Simulation summary

* cubic titanium pyrophosphate [Pa-3]: DFT-r2SCAN energy of formation -2.7 eV per atom
* Ga4Ge3N4O8Si [P2]: DFT-r2SCAN computed band gap 3.1 eV
* NaMo3O8 [Amm2]: DFT-r2SCAN computed band gap 0.0 eV
* CdAs2 [P21/c]: DFT-HSE06 computed least direct gap 0.64 eV
* aluminum monoxycarbide [I-42d]: DFT-r2SCAN computed band gap 2.3 eV
* lanthanum metaborate [P21/c]: DFT-r2SCAN shear modulus 112 GPa, Young's modulus 279 GPa
* InOTi2 [P63/mmc]: r2SCAN+rVV10 energy of formation -1.5 eV per atom
* O5VW [Pmn21]: r2SCAN+U density 5.77 g/cm³, energy above competing phases 56 meV/atom
* barium calcium tungstate [R-3]: r2SCAN+U computed least direct gap 3.46 eV [observed: Ba2CaWO6 (I4/m): band gap 3.6 eV (powder, diffuse reflectance)]
* SbSe [P21/m]: r2SCAN+rVV10 energy above competing phases 23 meV/atom
* Bi4La3Li3 [I-43d]: DFT-r2SCAN net moment 0.0 μB per atom
* Tc2Zr13 [I4/m]: DFT-r2SCAN shear modulus 23 GPa, Young's modulus 63 GPa